First-principles data

KVI3 (No. 194) / r2SCAN (remark: not the ground state) / energy of formation: -1.29 eV/atom
Cs$_2$KSbF$_6$ (Fm$\bar{3}$m) / PET-OMat-S (machine-learned potential) / volume: 22.4 Å³/atom
AgNO$_3$ (silver(I) nitrate) (R$\bar{3}$c), +1.5% shear strain between [0001] and [11-20] / r2SCAN / mean distance to the nearest neighbour: 1.491 Å / shortest distance from O to its first shell of neighbours: 1.256 Å / longest distance from O to its first shell of neighbours: 1.257 Å
Be$_2$Mg$_2$SeTe$_3$ (P$\bar{4}$m2) / LDA / mean electron mass: 0.31 m_e
MgGeN$_2$ (magnesium germanium nitride) (I$\bar{4}$2d) / RS-DDH / calculated band gap: 4.25 eV; vs observed: MgGeN2 (Pna21): band gap 4.28 eV (film, optical transmittance)
HfZr$_5$Rh$_4$Cu$_2$ (I4mm) / HISS / density of states within about 0.4 eV of the Fermi level: 0.569 states/eV per atom
La4O (Pm-3m), -2.4% biaxial strain in the (110) plane / r2SCAN (remark: without LO-TO splitting) / top optical phonon: 289 cm-1
Ag$_2$Sb (C2/c) / SevenNet-l3i5 (machine-learned potential) (remark: doubtful: it relaxed to a cell whose proportions differ from the given one's by over 8%; without LO-TO splitting) / top optical phonon: 107 cm-1
GaCl$_2$I (P$\bar{1}$) / HSE06+BSE / binding energy of the lowest direct exciton: 1.884 eV / energy of the lowest bright exciton: 3.446 eV / refractive index at 589 nm with excitons: 1.947
Zn6TiO8 (Fm-3m) / LDA+U / elastic constant C44: 80.86 GPa / Poisson's ratio (Hill average): 0.326 / longitudinal speed of sound in a polycrystal: 6.523 km/s / transverse speed of sound in a polycrystal: 3.317 km/s / elastic Debye temperature: 514.0 K
InAsS$_3$ (C2/m) / PET-OMAD-S+D3(BJ) (machine-learned potential) / lowest optical phonon at the zone centre (negative if imaginary): -28.63 cm⁻¹
ZnSc2ZrN4 (I-4) / PET-MAD-S 1.6 (machine-learned potential) (remark: without LO-TO splitting) / top optical phonon: 660 cm-1
Cu (Fm-3m) / PBEsol / electron-phonon coupling constant λ: 0.119 / electrons' mean free path at 300 K: 41.13 nm; vs observed: electron–phonon coupling constant 0.13 (tunnelling)
wurtzite cadmium(II) sulfide, +3% uniaxial strain along [0001], other dimensions held / r2SCAN / mean distance to the nearest neighbour: 2.570 Å / shortest distance from S to its first shell of neighbours: 2.570 Å / longest distance from S to its first shell of neighbours: 2.586 Å
WIr$_2$In (P4/mmm) / HSE12s+SOC / volume: 15.6 Å³/atom
cubic perovskite caesium calcium bromide, +1% uniaxial strain along [001] / CHGNet 0.3.0 (machine-learned potential) / volume: 38.8 Å³/atom